Simulation summary

ordered Ta0.5Nb0.5MoAl6 in Pmmm, uniaxial strain ∥ [100]: -2.4%
functional: MACE-MPA-0 (machine-learned potential)
mean atomic volume: 14.9 A^3/atom

magnesium iron hydride in Fm-3m
functional: MACE-MPA-0 (machine-learned potential)
mean atomic volume: 7.2 A^3/atom
measured: volume 7.38 Å³/atom (diffraction)

ordered SnS0.5Se0.5 in C2/m
functional: MACE-MPA-0 (machine-learned potential)
mean atomic volume: 26.4 A^3/atom

InGaO3 in Pnma
functional: PET-OMat-S (machine-learned potential)
mean atomic volume: 11.0 A^3/atom
measured: InGaO3 (P63/mmc): volume 11.42 Å³/atom (diffraction)

ordered PbSe0.5Te0.5 in P-4m2
functional: PBE+D3
mean atomic volume: 43.7 A^3/atom

KCo2SbAs in I4mm, -0.75% uniaxial strain along [001]
functional: LDA
mean atomic volume: 19.5 A^3/atom

ZrSi2C3 in P3m1
functional: SevenNet-0 (machine-learned potential)
mean atomic volume: 12.3 A^3/atom

WSTe in P-3m1, biaxial ε∥ = -1.5%, (0001) plane
functional: LDA
mean atomic volume: 19.9 A^3/atom

CsPt2Se3 in R-3m
functional: PBEsol
mean atomic volume: 28.0 A^3/atom

zinc-blende indium arsenide in F-43m, biaxial ε∥ = -1.5%, (001) plane
functional: PBEsol+D3
mean atomic volume: 27.7 A^3/atom
measured: unstrained InAs (F-43m): volume 27.79 Å³/atom (diffraction)

Sn2GeSi in P-4m2, -0.5% biaxial strain in the (001) plane
functional: PBE+D3
mean atomic volume: 28.6 A^3/atom

Ba2TiSnO6 in P4/mmm, biaxial ε∥ = -1.5%, (001) plane
functional: LDA
mean atomic volume: 12.8 A^3/atom

bismuth oxyfluoride in R-3m, biaxial ε∥ = -1.2%, (0001) plane
functional: SevenNet-l3i5 (machine-learned potential)
mean atomic volume: 15.8 A^3/atom
measured: unstrained BiOF (P4/nmm): volume 14.66 Å³/atom (diffraction)

MgCd2S3 in P63mc
functional: r²SCAN
mean atomic volume: 24.5 A^3/atom

BaTiO3 in Amm2, -1.6% uniaxial strain along [100]
functional: rigid-ion Morse (force field)
remark: doubtful
mean atomic volume: 12.8 A^3/atom
measured: unstrained BaTiO3 (Amm2): volume 12.87 Å³/atom (diffraction)

ordered Si2.25Ge0.75N4 in P1, biaxial ε∥ = -0.5%, (100) plane
functional: PET-OMat-S (machine-learned potential)
mean atomic volume: 11.1 A^3/atom

GeGa2Te4 in I-4m2
functional: PET-MAD-S 1.6 (machine-learned potential)
mean atomic volume: 27.8 A^3/atom

ZrNi4Zn in F-43m, -1.6% uniaxial strain along [001]
functional: SevenNet-0 (machine-learned potential)
mean atomic volume: 12.9 A^3/atom

PbSnO3 in Amm2
functional: PBE
mean atomic volume: 14.4 A^3/atom
measured: PbSnO3 (Fd-3m): volume 15.39 Å³/atom (diffraction)

wurtzite Si0.5Ge0.5 in P63mc
functional: PBEsol
mean atomic volume: 21.7 A^3/atom

Ba2ZrSnO6 in P4/mmm, biaxial ε∥ = +1%, (001) plane
functional: rigid-ion Morse (force field)
mean atomic volume: 14.6 A^3/atom

rhombohedral sodium niobate in R3c
functional: PBE
mean atomic volume: 12.4 A^3/atom
measured: volume 11.93 Å³/atom (84 K, diffraction)

ordered PbS0.5Te0.5 in C2/m, R-3m configuration
functional: PBEsol
mean atomic volume: 29.3 A^3/atom

BaCO3 in Pnma
functional: PBE
mean atomic volume: 17.3 A^3/atom
measured: volume 15.22 Å³/atom (diffraction)

MoCrSi2 in P21, -0.8% biaxial strain in the (100) plane
functional: PBEsol
mean atomic volume: 12.9 A^3/atom

MgCdHgSe3 in P3m1
functional: PBEsol
mean atomic volume: 27.8 A^3/atom

ordered Y5Ge1.5Si1.5 in P-62m
functional: PBE
mean atomic volume: 24.9 A^3/atom

AgZn in P4/mmm
functional: PBE+D3(BJ)
mean atomic volume: 15.3 A^3/atom
measured: AgZn (Pm-3m): volume 15.72 Å³/atom (diffraction)

VSnS4 in P3m1, -1% biaxial strain in the (0001) plane
functional: PET-OMat-S+D3(BJ) (machine-learned potential)
mean atomic volume: 19.7 A^3/atom

bismuth telluride in R-3m, biaxial ε∥ = -1.5%, (0001) plane
functional: LDA
mean atomic volume: 32.7 A^3/atom
measured: unstrained Bi2Te3 (R-3m): volume 33.95 Å³/atom (diffraction)

CdSnSb2 in P3m1
functional: vdW-DF-C09
mean atomic volume: 35.0 A^3/atom

wurtzite magnesium telluride, biaxial ε∥ = -2.4%, (0001) plane
functional: LDA
mean atomic volume: 32.1 A^3/atom
measured: unstrained MgTe (P63mc): volume 33.00 Å³/atom (diffraction)